Calculated properties

AlB2-type TiB2 [P6/mmm]
functional: GGA-PBEsol
bulk modulus: 264 GPa
experiment: bulk modulus = 247.5 GPa